Compound & Symmetry & System & Functional & Remark & Result & expt. \\
\hline
tetragonal Ge$_3$Si & P$\bar{4}$m2, tetragonal & uniaxial strain ε = -0.75% along [100] & GGA-PBE & - & volume 23 Å3/atom & - \\
trigonal Si$_2$CGe & P3m1, trigonal & biaxially strained by +1.5% in the (0001) plane & GGA-PBE & - & volume 16 Å3/atom & - \\
6H-ZnS & - & uniaxial strain ε = -4.5% along [0001] & GGA-PBE & without LO-TO splitting & ω$_{max}$(Γ) 342 cm^-1 & unstrained ZnS (F-43m): highest zone-centre phonon 277 cm⁻¹ (Raman scattering at room temperature) \\
monoclinic Sc$_3$NiSi$_3$ & C2/m, monoclinic & - & BLYP & - & volume 18 Å3/atom & - \\
tetragonal TlGaTe$_2$ & I4/mcm, tetragonal & uniaxial strain ε = -4.5% along [001] & GGA-PBEsol & - & cell length a 8.469 Å; cell parameter along the c axis 6.461 Å; density 7.585 g/cm³; ⟨d$_{NN}$⟩ 2.789 Å; shortest Te–neighbor distance in the first coordination shell 2.642 Å; largest Te–ligand distance in the first coordination shell 2.642 Å & unstrained TlGaTe2 (TlSe type, I4/mcm): a = 8.43, c = 6.858 Å (298 K, X-ray powder diffraction) \\
monoclinic MoCrSb$_4$ & P2/m, monoclinic & biaxially strained by -1% in the (001) plane & GGA-PBEsol & - & largest Cr–ligand distance in the first coordination shell 2.693 Å; ε$_{zz}$ (z normal to the (001) plane) 0.721 % & - \\
tetragonal Y$_2$CuGa$_8$ & P4/mmm, tetragonal & uniaxial strain ε = +0.5% along [100] & GGA-PBE & - & density of states N(E) averaged over approximately E$_F$ ± 0.4 eV 0.386 states/eV per atom; strain energy 0.083 meV per atom; σ (uniaxial, tension positive) 0.399 GPa & - \\
rhombohedral RuCo$_3$Si$_8$ & R$\bar{3}$m, rhombohedral & uniaxial strain ε = -1.2% along [1$\bar{1}$00] & GGA-PBE & - & calculated E$_g$ 0.0 eV & - \\
trigonal ThZr$_2$O$_6$ & P$\bar{3}$1m, trigonal & - & r2SCAN meta-GGA & doubtful & directionally averaged hole effective mass (harmonic mean) 1.406 m_e & - \\
trigonal CaZn$_2$O$_3$ & P3m1, trigonal & - & r2SCAN meta-GGA & - & directionally averaged hole effective mass (harmonic mean) 1.181 m_e & - \\
cassiterite (SnO$_2$) & - & uniaxial strain ε = -1.5% along [001] & rigid-ion Morse (force field) & - & volume 12 Å3/atom & unstrained SnO2 (P42/mnm): volume 11.97 Å³/atom (diffraction) \\
InSbS4 & Cmmm & at 2 GPa & GGA-PBEsol & - & volume 23 Å3/atom & - \\
orthorhombic GeSi$_{11}$ & Pmm2, orthorhombic & - & SevenNet-0 (machine-learned potential) & - & volume 21 Å3/atom & - \\
ilmenite CdTiO$_3$ & - & - & GGA-PBE & - & volume 12 Å3/atom & volume 11.85 Å³/atom (diffraction) \\
FeTe2 & P63/mmc & - & revPBE & - & magnetization M 0.6 Bohr magnetons per atom & - \\
orthorhombic Ag$_5$Cl$_3$I$_2$ & Immm, orthorhombic & - & PET-OMat-S (machine-learned potential) & - & volume 25 Å3/atom & - \\
Ti7C2N5 & C2/m & C2/m order with 52% unlike pairs & r2SCAN meta-GGA & - & density of states N(E) averaged over approximately E$_F$ ± 0.4 eV 0.336 states/eV per atom & - \\
GeBiSbTe4 & R-3m & under uniaxial strain of -1% in the [1-100] direction & rVV10 & - & directionally averaged hole effective mass (harmonic mean) 0.084 m_e; strain energy 0.380 meV per atom; σ (uniaxial, tension positive) -0.442 GPa & - \\
orthorhombic CuAlSe$_2$ & Amm2, orthorhombic & (001) biaxial strain, ε$_∥$ = +2%, ε$_⊥$ = 0 & rev-vdW-DF2 & - & ⟨d$_{NN}$⟩ 2.516 Å; shortest Al–neighbor distance in the first coordination shell 2.417 Å; largest Al–ligand distance in the first coordination shell 2.652 Å & - \\
SrGeO3 & R32 & at 10 GPa & HSE06@PBE & - & calculated E$_g$ 3.2 eV & SrGeO3 (cubic perovskite, Pm-3m) at ambient pressure: band gap 2.7 eV \\
MoTeSe & - & two-dimensional (2D) nanosheet, lattice fixed to that of SnTeSe & GGA-PBEsol & - & ⟨d$_{NN}$⟩ 2.678 Å; out-of-plane distance between the outermost atoms 3.264 Å; average distance from the Mo site to its 6 nearest neighbors 2.707 Å & - \\
Sc2AlN3 & I4/mmm & -2.4% biaxial strain in the (110) plane & GGA-PBE & - & wavenumber of the lowest-lying optical phonon at the Brillouin zone centre (negative if imaginary) -135.5 cm^-1 & - \\
Cd5SSe2Te2 & R3m & - & PET-OMAD-S (machine-learned potential) & without LO-TO splitting & ω$_{max}$(Γ) 270 cm^-1 & - \\
tetragonal YTaAg$_3$Ga$_3$ & P$\bar{4}$m2, tetragonal & - & GGA-PBEsol & - & enthalpy of formation -0.1 eV atom⁻¹ & - \\
cubic Li$_2$S & Fm$\bar{3}$m, cubic & lattice fixed to that of Li$_2$Se & PBE+D4 & - & C44 22.71 GPa; Poisson's ratio ν$_H$ in the Hill approximation 0.082; isotropic aggregate V$_P$ 6.195 km s⁻¹; S-wave velocity of the polycrystalline material 4.181 km s⁻¹; elastic-constant Debye temperature T$_D$ 523.7 K & - \\
TiN & P-6m2 & - & r2SCAN meta-GGA & - & density of states N(E) averaged over approximately E$_F$ ± 0.2 eV 0.429 states/eV per atom; mean Fermi speed 2.964 10⁵ m/s; spin polarization near E$_F$ 36.15 %; largest atomic spin magnetic moment 0.662 μB & - \\
alpha-quartz GeO$_2$ & - & uniaxial ε_[11$\bar{2}$0] = +1.5%, ε$_⊥$ = 0 & GGA-PBE & - & ⟨d$_{NN}$⟩ 1.768 Å; shortest O–neighbor distance in the first coordination shell 1.767 Å; largest O–ligand distance in the first coordination shell 1.772 Å & - \\
cubic KRbCu$_2$F$_6$ & Fm$\bar{3}$m, cubic & - & GGA-PBEsol & - & enthalpy of formation -2.1 eV atom⁻¹ & - \\
Rh & - & under an applied pressure of 10 GPa & GGA-PBE & - & volume 14 Å3/atom & Rh (Fm-3m) at ambient pressure: volume 13.75 Å³/atom (diffraction) \\
cubic ZnSO$_4$ & F$\bar{4}$3m, cubic & under an applied pressure of 6 GPa & vdW-DF-cx & - & calculated smallest direct gap 4.831 eV & - \\
monoclinic ZrWMo$_2$Se$_2$Te$_6$ & Pm, monoclinic & under an applied pressure of 8 GPa & rev-vdW-DF2 & - & volume 22 Å3/atom & - \\
SnGe & P63mc & -1.6% uniaxial strain along [11-20] & GGA-PBE & - & strain energy 1.815 meV per atom; σ (uniaxial, tension positive) -1.208 GPa & - \\